Calculated properties

When Pt2Au (P-3m1) is calculated with DFT (PBE) (remark: without LO-TO splitting), the ω_max(Γ) is 149 1/cm.

When HgPbS2 (No. 166) is calculated with PET-MAD-S 1.6 (machine-learned potential) (remark: without LO-TO splitting), the ω_max(Γ) is 237 1/cm.

When CoNiSi4 (P4/mmm) is calculated with SevenNet-0 (machine-learned potential) (remark: without LO-TO splitting), the ω_max(Γ) is 368 1/cm.

When a two-dimensional (2D) nanosheet of SnZrS4 (uniaxially strained in-plane by +1%, normal to a shortest lattice vector) is calculated with MACE-MPA-0 (machine-learned potential) (remark: without LO-TO splitting), the ω_max(Γ) is 297 1/cm.

We ran PET-MAD-S 1.6+D3(BJ) (machine-learned potential) on W4Se7Te (P3m1) (remark: without LO-TO splitting) and found that its ω_max(Γ) is 311 1/cm.

We ran r2SCAN meta-GGA on KCdSb (P4/nmm) (-3% biaxial strain in the (001) plane) (remark: without LO-TO splitting) and found that its ω_max(Γ) is 155 1/cm.

When scheelite WSrO4 (No. 88) (under an applied pressure of 6 GPa) is calculated with DFT (PBE) (remark: without LO-TO splitting), the ω_max(Γ) is 917 1/cm. Experiment gives WSrO4 (I41/a) at ambient pressure a highest zone-centre phonon of 921 cm⁻¹ (room-temperature Raman scattering).

When Hg3STe2 (P3m1) (+1.5% uniaxial strain along [0001]) is calculated with DFT (PBEsol) (remark: without LO-TO splitting), the ω_max(Γ) is 231 1/cm.

When InBP2 (P-4m2) is calculated with DFT (PBE) (remark: without LO-TO splitting), the ω_max(Γ) is 628 1/cm.

We ran EAM (force field) on W3Ta (No. 65) (remark: without LO-TO splitting) and found that its ω_max(Γ) is 222 1/cm.

We ran MACE-MPA-0 (machine-learned potential) on NbSrKPO6 (No. 216) (remark: without LO-TO splitting) and found that its ω_max(Γ) is 656 1/cm.

We ran DFT (PBE) on TiNbRu2 (Fm-3m) (at 10 GPa) (remark: without LO-TO splitting) and found that its ω_max(Γ) is 237 1/cm.

We ran DFT (PBEsol) on a sheet of MoTe2 (remark: without LO-TO splitting) and found that its ω_max(Γ) is 295 1/cm.

We ran optB88-vdW on 2H-WTe2 (P63/mmc) (remark: without LO-TO splitting) and found that its ω_max(Γ) is 232 1/cm.

We ran PET-MAD-S 1.6+D3(BJ) (machine-learned potential) on Bi3Te2S (P-3m1) (-2.4% biaxial strain in the (0001) plane) (remark: without LO-TO splitting) and found that its ω_max(Γ) is 236 1/cm.

We ran MACE-MPA-0 (machine-learned potential) on a sheet of ScSbSe2Te (+2% biaxial strain in its plane) (remark: without LO-TO splitting) and found that its ω_max(Γ) is 256 1/cm.